DFT results

1. BeZn$_{3}$Te$_{3}$S (R3m): PET-OMAD-S (machine-learned potential) (remark: without LO-TO splitting) top optical phonon 450 cm⁻¹
2. W$_{8}$Pt (I4/mmm): r²SCAN+rVV10 density of states within about 0.2 eV of the Fermi level 0.717 states/eV per atom
3. NaScAg$_{2}$Cl$_{6}$ (R3): DFT-HSE06 (remark: doubtful: two programs disagree under PBEsol) hole mass (harmonic mean over directions) 3.558 m_e
4. Mg2SnO4 (Cmc21): DFT-HSE06 energy of formation -2.28 eV per atom
5. SnO2 (I-42d): DFT-HSE06 calculated band gap 4.12 eV [observed: SnO2 (phase not stated): band gap = 3.5 eV (approximate value, undoped n-type)]
6. A15 V3Pd (Pm-3n): r²SCAN+SOC density of states within about 0.2 eV of the Fermi level 1.497 states/eV per atom
7. Hf3VN (C2/m): DFT-r2SCAN energy of formation -0.72 eV per atom
8. rock-salt gallium phosphide (Fm$\bar{3}$m): AM05 bulk modulus 100 GPa [observed: GaP (F-43m): bulk modulus = 89.3 GPa]
9. yttrium iron garnet (YIG): DFT-r2SCAN net moment 1.25 μB per atom [observed: saturation moment per atom = 0.248 μB (garnet, magnetisation versus temperature)]
10. ordered TaGa$_{0.75}$Al$_{0.25}$ (Pmm2), +0.5% uniaxial strain along [001]: HISS+SOC calculated band gap 0.00 eV
11. MgHgMn$_{2}$Te$_{4}$ (R3m): DFT-PBEsol (remark: not the ground state) energy of formation -0.16 eV per atom
12. Y$_{2}$ZnIn (Imm2): DFT-r2SCAN volume 24.8 Å³ per atom
13. MnPt$_{3}$O$_{8}$ (R$\bar{3}$m): ωB97X net moment 0.25 μB per atom
14. Li3BiO4 (I-43m): DFT (LDA) volume 9.9 Å³ per atom
15. AgCu2SbSe4 (I-42m): r²SCAN+D4 volume 23.8 Å³ per atom
16. FeCo$_{9}$Pd$_{2}$ (P3m1), on the lattice of FeCo9Ni2: PET-OMat-S (machine-learned potential) bulk modulus 185 GPa
17. CsHfI$_{3}$ (P6$_{3}$/mmc): MACE-MPA-0 (machine-learned potential) energy of formation -1.09 eV per atom
18. UCu$_{5}$ (F$\bar{4}$3m): r²SCAN-L density of states within about 0.2 eV of the Fermi level 1.677 states/eV per atom
19. Ag6Si2O7 (P2/c): mTASK (remark: doubtful: the cell may not be fully relaxed) median energy of the optical transitions 7.300 eV
20. Fe5Al3 (Cmmm): HISS calculated band gap 0.00 eV
21. Co6SnTeSe (I4mm), spins ferromagnetic: DFT-PBEsol volume 13.7 Å³ per atom
22. Sr$_{2}$AgO$_{2}$Br (R$\bar{3}$m): DD-r²SCANH calculated band gap 5.21 eV
23. NbIr2Al (Fm-3m): DFT-HSE06 volume 15.1 Å³ per atom
24. L21 MnCu$_{2}$Sb: DFT (LDA) net moment 0.94 μB per atom
25. SbCl$_{5}$ (antimony pentachloride) (P2$_{1}$/c), at 3 GPa: rVV10 volume 23.7 Å³ per atom [observed: SbCl5 (P21/c) at ambient pressure: volume = 27.27 Å³/atom (diffraction)]
26. Pb$_{2}$ZrO$_{2}$Se$_{2}$ (I4/mmm), +1% uniaxial strain along [110]: PET-OMAD-S (machine-learned potential) volume 20.1 Å³ per atom
27. LaIrSbO$_{6}$ (P312): MACE-MPA-0 (machine-learned potential) (remark: without LO-TO splitting) top optical phonon 626 cm⁻¹
28. Sc$_{4}$NbP$_{5}$ (Immm): DFT-PBEsol density of states within about 0.2 eV of the Fermi level 0.270 states/eV per atom
29. VPt3Se6Te2 (P3m1), -2% uniaxial strain along [11-20]: SCAN+rVV10 net moment 0.14 μB per atom
30. BaIn$_{6}$Si$_{2}$ (P4/mmm): DFT-PBEsol volume 25.2 Å³ per atom
31. 4Hc-TaSe2 (P63mc): MACE-MPA-0 (machine-learned potential) (remark: doubtful: it includes the strain energy of another functional's geometry) energy of formation -0.83 eV per atom
32. MgPb$_{4}$S$_{3}$Se$_{2}$ (I4/mmm): DFT-r2SCAN hole mass (harmonic mean over directions) 0.197 m_e